The (112̄0) surface of Mn₃Fe₂Co₂ [R3m, rhombohedral] (4.8 Å film) was studied in MACE-MPA-0 (machine-learned potential), where its γ_surf equals 2.53 J/m².
The (001) surface of Pd₈AuIn₂ [Immm, orthorhombic] (6.0 Å film) was studied in HSE06 (remark: doubtful: it includes the strain energy of another functional's geometry), where its γ_surf equals 1.44 J/m².
A neutral S vacancy (site 2 of 3) in Hf4S3Se4Te [Pm] (24-atom cell, from the pure elements) was studied in HSE06+D3(BJ) (remark: doubtful: it includes the strain energy of another functional's geometry), where its formation energy equals 5.07 eV.
Within PBEsol, ScHf₅C₆ [C2/m, monoclinic] (remark: without LO-TO splitting) is found to have a maximum zone-center phonon frequency (no LO-TO splitting) of 683 cm⁻¹.
Within rev-vdW-DF2, the (010) surface of Mg₅VRh₆ [Cmmm, orthorhombic] (12.9 Å film) is found to have an electronic DOS in a window of about ±0.2 eV centered on the Fermi energy of 0.471 states/eV per atom.
Ti_Ga in GaS [R3̄m, rhombohedral] (1 in 14) was studied in HSE06+D3(BJ) (remark: doubtful), where its computed widest gap in the density of states around E_F equals 1.890 eV. Experiment gives GaS (3-layer polytype, R-3m) a band gap of 2.55 eV (film, room-temperature photoluminescence).
Within LDA, the (001) surface of NbIr₂ [I4₁/amd, tetragonal] (12.0 Å film) is found to have an electronic DOS in a window of about ±0.2 eV centered on the Fermi energy of 0.745 states/eV per atom.
The (101̄0) surface of ScMoO₂ [R3̄m, rhombohedral] (3.5 Å film) was studied in HSE06, where its electronic DOS in a window of about ±0.2 eV centered on the Fermi energy equals 0.342 states/eV per atom.
The (101) surface of BaCo₆As₄ [I4/mmm, tetragonal] (3.7 Å film) was studied in PBEsol (remark: doubtful), where its mean distance to the closest neighbouring atom equals 2.364 Å, its distance between the top and bottom atomic planes of the slab equals 4.590 Å and its minimum interatomic distance equals 2.219 Å.
Neutral V_Sb (site 2 of 2) in Ga₇As₅Sb₂ [Cm, monoclinic] (42-atom cell, from the pure elements) was studied in r²SCAN, where its formation energy equals 2.59 eV.
ZnVF5 [C2/c] was studied in HSE06, where its a-axis lattice constant equals 8.552 Å, its lattice parameter b equals 6.166 Å, its length of lattice vector c equals 7.535 Å and its conventional-cell β equals 116.7 deg.
Within r²SCAN, Sr_La in La₂Ru₃Ni [R3̄m, rhombohedral] (1 in 8) is found to have an electronic DOS in a window of about ±0.4 eV centered on the Fermi energy of 0.861 states/eV per atom.